Simulation summary

trigonal Mn-Co compound MnCo2 (space group P-3m1)
functional: GGA-PBE
lowest ω_opt(Γ) (< 0 if imaginary): 119.6 cm⁻¹

tetragonal aluminum oxide (Al2O3) (space group P-4m2)
functional: r²SCAN
remark: without LO-TO splitting
highest Γ-point phonon frequency: 822 cm⁻¹
experiment: Al2O3 (corundum, R-3c): highest zone-centre phonon = 751 cm⁻¹ (ceramic, Raman backscattering)

rhombohedral Ga2CS (space group R3m), uniaxially strained by -2% along [0001]
functional: GGA-PBEsol
unit cell dimension a: 3.515 Å
unit-cell parameter c: 17.99 Å
density: 4.750 g/cm³
mean distance to the closest neighbouring atom: 2.079 Å
minimum first-shell coordination distance d_min of C: 1.958 Å
distance from C to its farthest first-shell neighbor: 2.057 Å

monoclinic Sc2GeSiO7 (space group Cm), +1.6% biaxial strain parallel to (001)
functional: GGA-PBEsol
average electron effective mass: 2.12 m0

monoclinic Zr2PtNiSi4 (zirconium platinum nickel silicide) (space group Pm)
functional: revPBE
density of states within about 0.2 eV of the Fermi energy: 0.291 states/eV per atom

Sc2AlBN4 (space group Cm)
functional: PET-OMAD-S (machine-learned potential)
E_form: -1.27 eV atom⁻¹

orthorhombic potassium niobium oxide (KNbO3) (space group Amm2)
functional: HSE06@PBE
theoretical minimum direct energy gap: 4.635 eV

cubic perovskite BTO, optimization started from an orthorhombic Pmmm cell
functional: GGA-PBE
density: 5.919 g/cm³
mean distance to the closest neighbouring atom: 2.182 Å
unit cell dimension a: 4.029 Å
shortest distance between titanium and a neighbouring atom: 2.015 Å
experiment: density = 6 g/cm³ (cubic perovskite, approximate), a = 4.01 Å (cubic perovskite, just above 120 C)

cubic ordered CdTe0.75Se0.25 (space group P-43m), +1% biaxial strain parallel to (111)
functional: GGA-PBE
unit cell dimension a: 6.542 Å
density: 5.407 g/cm³
mean distance to the closest neighbouring atom: 2.781 Å
minimum first-shell coordination distance d_min of Se: 2.731 Å
distance from Se to its farthest first-shell neighbor: 2.740 Å
out-of-plane strain ε_⊥ for the (111) orientation: -0.784 %

ReFe2Si (space group Fm-3m), on the lattice of MnFe2Si
functional: r²SCAN
density of states within about 0.2 eV of the Fermi energy: 0.534 states/eV per atom
mean Fermi velocity ⟨v_F⟩: 3.666 10⁵ m/s
spin polarisation in the vicinity of the Fermi level: 76.51 %
highest spin magnetic moment among all atomic sites: 1.281 μ_B

AlB2-type hafnium diboride (space group P6/mmm), uniaxial ε_[0001] = +1.6%, ε_⊥ = 0
functional: optB88-vdW
density of states within about 0.2 eV of the Fermi energy: 0.102 states/eV per atom
ΔE vs. the undeformed cell: 3.349 meV atom⁻¹
uniaxial tensile stress (negative in compression): 6.668 GPa

WMo7N8 (space group P-6m2), +1% uniaxial strain along [0001]
functional: PET-OMat-S (machine-learned potential)
volume per atom: 10.2 A^3/atom

rhombohedral ordered In0.5Ga0.25Al0.25Sb (space group R3m)
functional: GGA-PBEsol
compression modulus: 47 GPa

hexagonal ZrRu6Si6 (zirconium ruthenium silicide) (space group P6/mmm)
functional: MACE-MPA-0 (machine-learned potential)
remark: without LO-TO splitting
highest Γ-point phonon frequency: 382 cm⁻¹

rhombohedral Y2ZnO4 (yttrium zinc oxide) (space group R3m)
functional: GGA-PBE
average electron effective mass: 0.39 m0

bismuth-V
functional: PBE+D3(BJ)
density of states within about 0.2 eV of the Fermi energy: 0.643 states/eV per atom
mean Fermi velocity ⟨v_F⟩: 13.74 10⁵ m/s
ΔE (vs. R-3m phase): 71.26 meV atom⁻¹

triclinic ordered Hf0.25Zr0.75O2 (space group P1), uniaxial ε_[001] = +3%, ε_⊥ = 0
functional: GGA-PBE
mean distance to the closest neighbouring atom: 2.090 Å
minimum first-shell coordination distance d_min of Hf: 2.047 Å
distance from Hf to its farthest first-shell neighbor: 2.346 Å

Ta2PdS6, sheet, +1% biaxial strain in its plane
functional: GGA-PBEsol
vacuum work function: 5.54 eV

GeCrTe3, atomically thin sheet, ε_biax = +3.6% in plane
functional: GGA-PBE
hole effective mass (harmonic mean over directions): 0.415 m0
highest spin magnetic moment among all atomic sites: 3.111 μ_B
ΔE vs. the undeformed cell: 21.55 meV atom⁻¹
avg. in-plane σ_2D (tension > 0): 2.196 N/m

neighborite (sodium magnesium fluoride), uniaxially strained by +3% along [100]
functional: SevenNet-l3i5 (machine-learned potential)
ΔE vs. the undeformed cell: 3.347 meV atom⁻¹
uniaxial tensile stress (negative in compression): 3.066 GPa

hexagonal lithium nitride (Li3N) (space group P6/mmm), uniaxially strained by -1% along [0001]
functional: PET-MAD-S 1.6 (machine-learned potential)
volume per atom: 10.8 A^3/atom
experiment: unstrained Li3N (P6/mmm): volume = 11.36 Å³/atom (diffraction)

Ba3HfTi2O9 (space group Amm2)
functional: SevenNet-l3i5 (machine-learned potential)
volume per atom: 13.9 A^3/atom

L12 Fe3Pt (space group Pm-3m), at 3 GPa
functional: RPBE
density of states within about 0.2 eV of the Fermi energy: 1.071 states/eV per atom
spin polarisation in the vicinity of the Fermi level: -71.85 %
highest spin magnetic moment among all atomic sites: 2.755 μ_B
experiment: Fe3Pt (Pm-3m) at ambient pressure: ordered moment = 2.7 μB (for Fe)

trigonal PbGeP2 (space group P3m1), -2.4% biaxial strain parallel to (0001)
functional: r2SCAN+D3(BJ)
unit cell dimension a: 3.709 Å
unit-cell parameter c: 8.748 Å
density: 5.445 g/cm³
mean distance to the closest neighbouring atom: 2.387 Å
minimum first-shell coordination distance d_min of P: 2.284 Å
distance from P to its farthest first-shell neighbor: 2.369 Å